Calculated properties

Formula  Space group  Method  Result  measured
monoclinic antimony sulfoiodide  C2/m  r2SCAN+D3(BJ)  volume 30.6 Å³/atom  SbSI (Pnma): volume 29.73 Å³/atom (diffraction)
rhombohedral KZn2BS3Cl2  R32  DFT (r2SCAN)  density 2.682 g/cm³; mean distance to the nearest neighbour 2.173 Å; lattice constant a 6.055 Å; lattice constant c 20.34 Å; mean distance from the S site to its first shell of neighbours 1.808 Å  -
AlB2-type HfB2  P6/mmm  DFT (r2SCAN)  volume 9.9 Å³/atom  volume 9.90 Å³/atom (diffraction)
rhombohedral Ag2MgSnCl6  R3  DFT-PBEsol  bulk modulus 44 GPa  -